DFT results

Zr3Ni5Te6 (P31m)
functional: r2SCAN+rVV10
volume: 21 Å³/atom

delafossite LuAgO2 (R-3m)
functional: PBE
volume: 16 Å³/atom

NiScSi (P4/nmm)
functional: r2SCAN
volume: 15 Å³/atom
experiment: NiScSi (Pnma): volume 14.81 Å³/atom (diffraction)

FeYCaBa7 (R-3m)
functional: r2SCAN
volume: 54 Å³/atom